Computed values

formula	symmetry	theory	volume per atom [Å³ per atom]	observed
TiBa3O5	P4/ncc	r2SCAN+U	17.9	-
InPd5Hf3	P4/nmm	DFT-r2SCAN	17.6	-
sodium bismuth sulfide	C2/c	r2SCAN+rVV10	23.3	-
RuIr3Zn12	P-6m2	DFT-r2SCAN	13.6	-
SnPt8	I4/mmm	DFT-r2SCAN	15.7	-
SnBa3Ge3Se	Fmm2	DFT-r2SCAN	32.7	-
V7TaAlGd7O32	Fmm2	DFT-HSE06	13.3	-
CrVSbO8	C2221	r2SCAN+rVV10	15.9	-
CdNb3	C2/m	DFT-r2SCAN	18.6	-
WP12O24	P-1	DFT-r2SCAN	12.7	-
GaCu3S4	I-42m	DFT-r2SCAN	17.9	-
KYCd2S4	R3m	r2SCAN+rVV10	25.3	-
MgCaCl4	I4_1/a	r2SCAN+rVV10	23.6	-
PtNiV	Cmcm	DFT-r2SCAN	13.0	-
Bi4Si3O12	I-43d	DFT-HSE06	14.6	volume = 14.38 Å³/atom (diffraction)
orthorhombic antiperovskite Ca3PN	-	DFT-r2SCAN	20.9	Ca3PN (Pm-3m): volume = 21.16 Å³/atom (diffraction)